DFT results

BaCa2Sb2 (#164)
functional: PBEsol
frequency of the lowest Γ-point optical mode (negative values denote imaginary frequencies): 71.60 cm^-1
average κL at 300 K: 2.652 W/m·K
κ_lat ⊥ c at 300 K: 2.528 W/m·K
phonon thermal conductivity along the c-axis at 300 K: 2.900 W/m·K
mean phonon thermal conductivity κph at 300 K, excluding phonon-isotope scattering: 2.669 W/m·K

WGeC2 (R3m)
functional: MACE-MPA-0 (machine-learned potential)
K0: 186 GPa

white tin (elemental tin), at 2 GPa
functional: PBE
DOS within ~0.2 eV of EF: 0.478 states/eV per atom
mean Fermi speed: 12.73 10⁵ m/s
ħω_p (directional average): 9.117 eV
free-carrier plasma energy in the ab plane: 9.412 eV
Drude plasma frequency for light polarized along c: 8.495 eV
ρ × λ (directional average): 8.258 10⁻¹⁶ Ω m²

tricopper phosphide (Cu3P) (#194)
functional: PBE+D3
DOS within ~0.2 eV of EF: 0.075 states/eV per atom

In3BSb4 (#215)
functional: PBEsol
ρ_calc: 5.876 g/cm3
average nearest-neighbor distance: 2.524 Å
cell parameter a: 6.198 Å
⟨dNN⟩ (B site, 4-fold coordination): 2.352 Å

fluorite-type CuAl2 (Fm-3m)
functional: PBEsol
DOS within ~0.2 eV of EF: 0.280 states/eV per atom
mean Fermi speed: 11.35 10⁵ m/s
ħω_p (directional average): 8.050 eV
ρ × λ (directional average): 9.138 10⁻¹⁶ Ω m²

TiB2 (P6/mmm), on the lattice of ZrB2
functional: PET-OMAD-S (machine-learned potential)
remark: without LO-TO splitting
highest phonon wavenumber at q = 0 (without LO–TO splitting): 726 cm^-1

NaNCO (#160)
functional: PBEsol
me*: 0.65 mₑ

zinc-blende SiGe, -2.4% biaxial strain in the (001) plane
functional: PBEsol
remark: without LO-TO splitting
highest phonon wavenumber at q = 0 (without LO–TO splitting): 425 cm^-1
experimental value: Si0.5Ge0.5 (diamond-type random alloy, Fd-3m): highest zone-centre phonon = 490 cm⁻¹ (film, 300 K, Raman scattering)

SnSi3C4 (#215)
functional: PBEsol
E_f: 0.07 eV/atom

cubic dimagnesium germanide
functional: PBEsol
cell parameter a: 6.359 Å
ρ_calc: 3.132 g/cm3
average nearest-neighbor distance: 2.753 Å
average nearest-neighbor distance around Ge (CN = 8): 2.753 Å
experimental value: a = 6.38 Å (antifluorite, 298 K), density = 3.08 g/cm³ (antifluorite)

rock-salt SrS (Fm-3m)
functional: PBE
V/N: 27.9 Å³ per atom
experimental value: volume = 27.14 Å³/atom (diffraction)